DFT results

MnTe (R-3m) by PBEsol => maximum site-projected spin moment 3.998 Bohr magnetons [observed: MnTe (NiAs type, P63/mmc): ordered moment = 5 μB (for Mn)]
LaYAl2O6 (R32, rhombohedral) by LDA => computed band gap 4.48 eV
niccolite (nickel arsenide) by PBEsol => average volume per atom 13.9 Å3/atom [observed: volume = 14.07 Å³/atom (diffraction)]
HfSiCSn (P3m1) by PET-OMat-S (machine-learned potential) (remark: doubtful: the cell's symmetry or starting geometry may have kept it from a lower structure; without LO-TO splitting) => highest optical phonon frequency at Γ 840 cm^-1
CdSbSnI (Pmmn) by r2SCAN => density of electronic states g(E) within roughly 0.2 eV on either side of the Fermi level 0.335 states/eV per atom
PtCu (Amm2, orthorhombic) by EAM (force field) => average volume per atom 13.2 Å3/atom
WMoSe4 (Pmmn), +1% biaxial strain in the (010) plane by PET-OMat-S+D3(BJ) (machine-learned potential) => E_strain 2.618 meV/atom, mean in-plane stress (negative in compression) 2.046 GPa
Ga3V3N8 (P-6, hexagonal) by PET-OMAD-S (machine-learned potential) (remark: without LO-TO splitting) => highest optical phonon frequency at Γ 917 cm^-1
FeMnSSe (R3m, rhombohedral), +1.2% biaxial strain in the (10-10) plane by PBEsol => total magnetic moment per atom 1.25 μB/atom
rhombohedral antimony triselenide (R-3m, rhombohedral) by vdW-DF2 => average volume per atom 32.0 Å3/atom [observed: Sb2Se3 (Pnma): volume = 26.92 Å³/atom (diffraction)]
ordered Hf0.5Zr0.5N (P-6m2, hexagonal), +1.6% uniaxial strain along [1-100] by PBEsol => average volume per atom 11.7 Å3/atom
Gd2Ga2Ge5 (C2/m, monoclinic) by PBE+U => maximum site-projected spin moment 6.930 Bohr magnetons
ordered In0.5Ga0.5Te (I222, orthorhombic) by PBE (remark: doubtful: it includes the strain energy of another functional's geometry) => formation enthalpy -0.23 eV/atom
half-Heusler HfPtGe (F-43m) by PET-MAD-S 1.6 (machine-learned potential) => isotropic aggregate VP 4.204 km s⁻¹, polycrystalline shear wave velocity 2.062 km s⁻¹, ΘD (elastic) 257.8 K
TaNbW5Mo (R3m, rhombohedral), -1.6% biaxial strain in the (0001) plane by PBEsol => computed band gap 0.00 eV
Mn2AlC2 (Cmmm) by PBE => total magnetic moment per atom 0.16 μB/atom
In2AlAs2Sb (P3m1, trigonal), -1.6% biaxial strain in the (0001) plane by MACE-MPA-0 (machine-learned potential) => E_strain 4.402 meV/atom, mean in-plane stress (negative in compression) -1.512 GPa
SbB5N6 (P3m1, trigonal) by r2SCAN+D3(BJ) => formation enthalpy -0.59 eV/atom
Ge2Si5C5 (Cm, monoclinic) by MACE-MPA-0 (machine-learned potential) (remark: doubtful: it relaxed to a cell whose proportions differ from the given one's by over 8%; without LO-TO splitting) => highest optical phonon frequency at Γ 804 cm^-1
V4CN3 (Pmmm, orthorhombic) by LDA (remark: doubtful: it includes the strain energy of another functional's geometry) => formation enthalpy -1.24 eV/atom
stannous oxide (SnO) (Cmc2_1, orthorhombic) by r2SCAN+rVV10 => computed band gap 1.57 eV [observed: SnO (P4/nmm): band gap = 0.7 eV]
GaY2N3 (P3m1, trigonal) by PBE => computed band gap 0.62 eV
MoSi4C5 (P3m1, trigonal) by GFN1-xTB (tight binding) (remark: without LO-TO splitting) => highest optical phonon frequency at Γ 764 cm^-1
K5AgS3 (P-62m, hexagonal) by LDA => formation enthalpy -0.98 eV/atom
CaMn2PAs (P3m1, trigonal), at 4 GPa by LDA => density of electronic states g(E) within roughly 0.2 eV on either side of the Fermi level 0.851 states/eV per atom, spin polarization near EF 6.84 %, maximum site-projected spin moment 2.040 Bohr magnetons
NbMoS4 (P-3m1, trigonal) by PBEsol (remark: doubtful: it includes the strain energy of another functional's geometry) => formation enthalpy -1.21 eV/atom
ordered Sc0.625Al0.375N (P2/m, monoclinic), Pm order with 54% unlike pairs by revPBE => computed band gap 0.54 eV
SrCo2ZrO6 (P4/mmm) by SevenNet-0 (machine-learned potential) => lowest q = 0 optical phonon frequency ν_opt (minus sign if imaginary) -219.3 cm^-1
hcp copper, -0.8% biaxial strain in the (0001) plane by PBE+D3(BJ) (remark: doubtful) => mean in-plane stress (negative in compression) -2.200 GPa
CoIr (P4/nmm, tetragonal), P4/nmm order with 50% unlike pairs by PW91 => density of electronic states g(E) within roughly 0.4 eV on either side of the Fermi level 1.379 states/eV per atom, spin polarization near EF -9.03 %, maximum site-projected spin moment 1.575 Bohr magnetons
high quartz (silicon dioxide) by PBE => volumetric mass density 2.371 g/cc, mean nearest-neighbour distance 1.623 Å, a 5.107 Å, unit-cell edge length c 5.588 Å, shortest interatomic distance involving Si 1.623 Å [observed: density = 2.533 g/cm³ (high quartz (hexagonal, called α in source), high-temperature form), a = 5.01, c = 5.446 Å (β-quartz)]
BaSrSn2Se6 (Imm2, orthorhombic) by MACE-MPA-0 (machine-learned potential) => formation enthalpy -0.91 eV/atom